* ZnCo₂ZrHf [Imm2, orthorhombic]: MACE-MPA-0 (machine-learned potential) bulk modulus B0 144 GPa
* Sc2TiN3 [Immm], on the lattice of Sc2ZrN3: hybrid DFT (HSE06) softest optical mode frequency at q = 0 (negative if unstable) 124.1 cm^-1
* Ca2Co2BSi [Immm]: TASK near-Fermi-level density of states (DOS, window half-width ≈ 0.2 eV) 0.427 states/eV per atom
* V₄TaHf [F-43m, cubic]: DFT (r2SCAN) softest optical mode frequency at q = 0 (negative if unstable) 36.04 cm^-1
* PbSr₃Se₄ [P4/mmm, tetragonal], -0.5% (001) biaxial strain: DFT-PBEsol strain energy 0.583 meV per atom, mean in-plane stress σ∥ (positive = tensile) -0.644 GPa
* AlTi₄C₂As [P-6m2, hexagonal]: DFT (r2SCAN) formation energy from the elements -0.9 eV per atom
* InNi₂ [Fd-3m, cubic]: hybrid DFT (HSE06) (remark: without LO-TO splitting) top zone-centre optical mode 326 cm^-1
* Cu₃AgRu₂ [Amm2, orthorhombic], pressurized to 1.5 GPa: DFT (r2SCAN) near-Fermi-level density of states (DOS, window half-width ≈ 0.2 eV) 1.118 states/eV per atom
* In₂Te₅ [C2/m, monoclinic]: DFT (LDA) atomic volume 32 Å³ per atom; vs experimental value: In2Te5 (C2/c): volume = 35.19 Å³/atom (diffraction)
* IrSbTe [Pca2₁, orthorhombic]: BEEF-vdW electron band mass 0.94 m₀
* AuNa₄IBrCl [P2/m, monoclinic], uniaxial strain ε = +0.8% along [001]: hybrid DFT (HSE06) calculated band gap 2.8 eV
* Al₂Cs₂As₂S [C2/m, monoclinic], pressurized to 6 GPa: hybrid DFT (HSE06) atomic volume 26 Å³ per atom
* YRuAl [P-6m2]: DFT-PBEsol (remark: without LO-TO splitting) top zone-centre optical mode 346 cm^-1
* cubic SrTiO3 [Pm-3m], +2.25% shear strain between [110] and [001]: rigid-ion Morse (force field) strain energy 2.401 meV per atom, shear stress component 2.833 GPa
* SnAlSc [I4/mmm, tetragonal]: DFT-PBEsol formation energy from the elements -0.5 eV per atom
* Zn₂CuY₃ [P-3m1, trigonal]: DFT (r2SCAN) ρ 5.792 g/cm3, mean distance to the closest neighbouring atom 3.039 Å, lattice parameter along the a axis 4.988 Å, lattice constant c 6.134 Å, Cu-site bond length averaged over the 8 nearest neighbours 3.048 Å